| Crystal | Space group | System | Functional | Average volume per atom [A^3/atom] | lab value |
|---|---|---|---|---|---|
| IrCo3GeSi3 | R3 | - | PW91 | 12 | - |
| CaCo2As2 | I4/mmm | - | PBEsol | 16 | - |
| HfZr2Ni3Al3 | Amm2 | +0.75% biaxial strain in the (001) plane | PBEsol | 16 | - |
| InAlGa2As2Bi2 | Pm | - | MACE-MPA-0 (machine-learned potential) | 30 | - |
| ordered AlP0.6As0.4 | I-4m2 | -0.75% biaxial strain in the (110) plane | PET-OMat-S+D3(BJ) (machine-learned potential) | 21 | - |
| Ba2ZrTiO6 | P4/mmm | -2% uniaxial strain along [110] | LDA | 13 | - |
| LiF2H | R-3m | +1% biaxial strain in the (0001) plane | revPBE+D3(BJ) | 9 | - |
| Li2CoTiO4 | P-1 | - | MACE-MPA-0 (machine-learned potential) | 9 | - |
| BaYCu2O5 | P4/mmm | - | r2SCAN | 12 | - |
| ordered Al0.5In0.5N | P-6m2 | - | LDA | 17 | - |
| B1 CaO | - | - | r2SCAN+D3(BJ) | 14 | volume = 13.92 Å³/atom (300 K, diffraction) |
| LaAu3SiAl | P2/m | - | PET-MAD-S 1.6 (machine-learned potential) | 20 | - |
| zinc-blende Si0.5Ge0.5 | F-43m | at 2 GPa | PET-OMat-S (machine-learned potential) | 21 | - |
| beta-Si3N4 | - | -0.75% uniaxial strain along [0001] | GFN1-xTB (tight binding) | 11 | unstrained Si3N4 (P63/m): volume = 10.39 Å³/atom (200 K, diffraction) |
| bcc Ta | - | at 8 GPa | PBE | 18 | Ta (Im-3m) at ambient pressure: volume = 18.06 Å³/atom (diffraction) |
| SnGe7Si4 | Cm | - | GFN1-xTB (tight binding) | 24 | - |
| ScSbSe2Te | R3m | - | SevenNet-0+D3(BJ) (machine-learned potential) | 26 | - |
| ordered GaP0.5Sb0.5 | P3m1 | - | PET-OMAD-S (machine-learned potential) | 24 | - |
| hexagonal Gd2O3 | P-3m1 | -1.5% uniaxial strain along [1-100] | r2SCAN | 14 | unstrained Gd2O3 (Ia-3): volume = 15.70 Å³/atom (diffraction) |
| A15 V3Si | Pm-3n | - | MACE-MPA-0 (machine-learned potential) | 13 | volume = 13.03 Å³/atom (diffraction) |
| beta-V2N | P-31m | -0.5% uniaxial strain along [11-20] | PBEsol | 10 | - |
| TiNb | R-3m | at 10 GPa | PET-OMat-S (machine-learned potential) | 17 | - |
| CrFeCl3Br3 | R3 | - | rev-vdW-DF2 | 25 | - |
| ZnCo2Te4 | Fd-3m | - | PBE | 24 | - |
| NiZnSn8 | C222 | - | PET-OMat-S (machine-learned potential) | 25 | - |
| SnO2 | P3_221 | - | PBEsol | 17 | SnO2 (P42/mnm): volume = 11.91 Å³/atom (diffraction) |
| MnCoFe6 | Pmm2 | - | MACE-MPA-0 (machine-learned potential) | 11 | - |
| SnGe13 | Cm | -1% biaxial strain in the (010) plane | LDA | 22 | - |
| WNb | Imma | - | PBE | 17 | - |
| Ta2CrSi6 | C222 | - | WC | 14 | - |
| ordered Hf0.5Zr0.5O2 | P-4m2 | +1.5% biaxial strain in the (100) plane | LAK | 12 | - |
| TiTaNb2Co4 | Amm2 | +0.8% uniaxial strain along [001] | PBEsol | 13 | - |